Computed values

Crystal, Symmetry, System, Method, Cell volume per atom [A^3/atom], measured
K5CuSe3, "P-62m, #189", -, DFT-PBEsol, 35, -
BiScO3, I4/mcm, -, DFT-r2SCAN, 13, BiScO3 (C2): volume 13.73 Å³/atom (diffraction)
WAs2O7, "P2_1/c, #14", +2.4% biaxial strain parallel to (010), DFT (LDA), 14, -
In4Al3P3As4, "R3m, #160", -0.5% biaxial strain parallel to (0001), PET-OMat-S (machine-learned potential), 25, -
Mg2Cd3ZnTe6, "C222, #21", -0.5% [100] uniaxial strain, DFT-r2SCAN, 34, -
Ba3Zr2NbO9, "P4/mmm, #123", -, SevenNet-0 (machine-learned potential), 15, -
Hf2CN, R-3m, -, MS2, 12, -
Ge7Si, Cmm2, +2% biaxial strain in the (001) plane, GFN1-xTB (tight binding), 25, -
GaInPSb, "R3m, #160", +0.8% [0001] uniaxial strain, DFT-PBEsol, 27, -
Si2CGe, P-4m2, +2% uniaxial strain along [110], DFT-PBE, 16, -
AlB5Sb6, "P-62m, #189", -, PBE+D3(BJ), 23, -
L12 Pt3Sn, "Pm-3m, #221", under an applied pressure of 6 GPa, DFT-PBEsol, 16, Pt3Sn (Pm-3m) at ambient pressure: volume 16.00 Å³/atom (diffraction)
B2 NiMn, "Pm-3m, #221", -, DFT-PBEsol, 12, volume 13.23 Å³/atom (diffraction)
BaSrHfZrO6, "P2/m, #10", under an applied pressure of 4 GPa, RPBE, 15, -
CoGa3, "P4_2/mnm, #136", -0.5% [001] uniaxial strain, DFT-PBEsol, 15, unstrained CoGa3 (P42/mnm): volume 15.64 Å³/atom (diffraction)
Mo2Si, "I4/mcm, #140", -, DFT-PBEsol, 14, -
Al2InGaO6, "P-3m1, #164", -, DFT-PBEsol, 10, -
ordered Ga0.5Al1.5O3, "R-3, #148", +1% [11-20] uniaxial strain, DFT-PBE, 9, -
Pb2TiMoO6, Fm-3m, -, DFT-PBEsol, 12, -
B2 CuZr, -, -, DFT-PBE, 18, -
ordered NiGe0.25Si0.75, "Pm, #6", +0.5% [100] uniaxial strain, DFT (LDA), 12, -
YIn2Ga9N12, P1, +1.5% biaxial strain in the (010) plane, DFT-PBE, 13, -
InGaO3, "C2/m, #12", -, SevenNet-l3i5 (machine-learned potential), 12, InGaO3 (P63/mmc): volume 11.42 Å³/atom (diffraction)
NbWS2Se2, "P-6m2, #187", -, PBE+D3(BJ), 19, -